In experiments on Pb3SO6 (phase not stated), the formation enthalpy is -344 kcal/mol, or -1.49 eV/atom (298 K). LDA gives Pb3SO6 in Cmcm a formation enthalpy of -1.5 eV atom⁻¹.
LDA predicts that ordered W0.5Mo0.5SSe in P-6m2 (remark: doubtful: it includes the strain energy of another functional's geometry) has a formation enthalpy of -0.8 eV atom⁻¹.
Experimentally, Sn (I41/amd) has a volume of 27.05 Å³/atom (diffraction). PBEsol predicts that lonsdaleite-type Sn has a volume per atom of 35 Å3/atom.
LDA predicts that WNb2 in P-3m1 (remark: doubtful) has a Fermi velocity averaged over the Fermi surface of 4.837 10⁵ m/s.
Experiment gives Fe (Im-3m) a volume of 11.73 Å³/atom (diffraction). MEAM (force field) gives hcp Fe in P63/mmc a volume per atom of 11 Å3/atom.
revPBE gives Co3RuSiGe in Pm a N(E) within ~0.4 eV of E_F of 1.043 states/eV per atom, a DOS spin polarization near E_F of -13.00 % and a highest spin moment of any atom of 0.779 Bohr magnetons.
PET-OMat-S (machine-learned potential) gives Ti3Sn in Cmcm (uniaxial [010] strain of +2%) a total energy per atom referenced to zero strain of 2.110 meV atom⁻¹ and a longitudinal stress in uniaxial tension (+) or compression (−) of 1.944 GPa.
PET-MAD-S 1.6 (machine-learned potential) predicts that Pb2CGe in Cm has a frequency of the lowest Γ-point optical mode (negative values denote imaginary frequencies) of 24.79 cm⁻¹.
PBE+D3 gives BaCu2S2 in I4/mmm (-1% uniaxial strain along [100]) a frequency of the lowest Γ-point optical mode (negative values denote imaginary frequencies) of 74.06 cm⁻¹.
PBE predicts that Rb in P1 has a N(E) within ~0.2 eV of E_F of 0.887 states/eV per atom and an energy per atom referenced to the I41/amd structure of -56.77 meV atom⁻¹.
PBE predicts that GaIn5N6 in P3m1 (-1.5% biaxial strain parallel to (11-20)) has a total energy per atom referenced to zero strain of 4.950 meV atom⁻¹ and a mean in-plane stress (negative in compression) of -3.324 GPa.
PET-OMAD-S (machine-learned potential) predicts that gamma-Nb4N3 (-2.4% biaxial strain in (001), no Poisson relaxation) has a total energy per atom referenced to zero strain of 31.08 meV atom⁻¹ and a mean in-plane stress (negative in compression) of -19.13 GPa.
PET-OMat-S (machine-learned potential) predicts that Co2Pd2Mn in R3m has a bulk modulus B_0 of 145 GPa.
PBE predicts that Na2TiCl6 in Fm-3m (remark: doubtful) has a hole conductivity effective mass (directional harmonic mean) of 1.439 m0.
PBEsol predicts that TaNbO5 in Pm has a computed electronic band gap of 1.7 eV.
PBEsol predicts that InAlMgO4 in R3m has a hole conductivity effective mass (directional harmonic mean) of 2.551 m0, a Hill shear modulus of 67.20 GPa, a modulus of elasticity (Hill average) of 177.8 GPa, a second-order elastic constant C11 of 255.2 GPa and a second-order elastic constant C12 of 132.7 GPa.